Calculated properties

In3GaSe5S (P1) by DFT-LDA => volume 23 Å³ per atom
half-Heusler ScNiSb (F-43m) by DFT (r2SCAN) => volume 19 Å³ per atom
orthorhombic Co₂CuAg (Pmm2, No. 25) by PET-OMat-S (machine-learned potential) => volume 13 Å³ per atom
orthorhombic Ga₅P₂Sb₃ (Imm2, No. 44) by DFT-LDA => volume 25 Å³ per atom
tetragonal hafnium oxide by revPBE => volume 12 Å³ per atom [measured: HfO2 (P21/c): volume 11.53 Å³/atom (diffraction)]
Fe2CoAg (Pmmm) by DFT (PBE) => volume 13 Å³ per atom
monoclinic YSc₃In₂N₆ (C2/m, No. 12) by PET-OMat-S (machine-learned potential) => volume 13 Å³ per atom
CsAlO2 (Fd-3m) by MACE-MPA-0 (machine-learned potential) => volume 17 Å³ per atom [measured: volume 16.60 Å³/atom (diffraction)]
monoclinic ZrNbMo₄S₁₂ (Cm, No. 8) by GFN1-xTB (tight binding) => volume 18 Å³ per atom
monoclinic CoPdPtNi (Pm, No. 6) by PET-OMat-S (machine-learned potential) => volume 13 Å³ per atom
InGaAlAs3 (Imm2) by PET-OMAD-S (machine-learned potential) => volume 25 Å³ per atom
cubic SrF2 (Fm-3m) by r²SCAN+D3(BJ)-ATM => volume 16 Å³ per atom [measured: volume 15.54 Å³/atom (diffraction)]